According to rev-vdW-DF2, TaMoSe2Te2 in P-6m2 (uniaxial strain ∥ [1-100]: +2.4%) has a volume per atom of 23.8 A^3/atom.
Experimentally, Th5Sn3 (P63/mcm) has a volume of 30.53 Å³/atom (diffraction). At the SevenNet-l3i5 (machine-learned potential) level, Th5Sn3 in P63/mcm shows a volume per atom of 31.1 A^3/atom.
At the DFT-PBEsol level, AgLiTa2S6 in Cmmm (at 6 GPa) shows a volume per atom of 18.3 A^3/atom.
At the PET-MAD-S 1.6 (machine-learned potential) level, Na2AuP in Cmcm shows a volume per atom of 21.5 A^3/atom.
At the PET-MAD-S 1.6 (machine-learned potential) level, TiWO5 in Pmn21 (at p = 5 GPa) shows a volume per atom of 12.7 A^3/atom.
At the DFT-PBEsol level, HfZrTi2N4 in Pmmm shows a volume per atom of 10.6 A^3/atom.
At the PBE+D3(BJ) level, Na2AgSn in P63/mmc (uniaxial strain ∥ [0001]: +1.5%) (remark: doubtful: the cell isn't fully relaxed) shows a volume per atom of 25.6 A^3/atom.
According to MACE-MPA-0 (machine-learned potential), TiGe in P63/mmc has a volume per atom of 21.7 A^3/atom.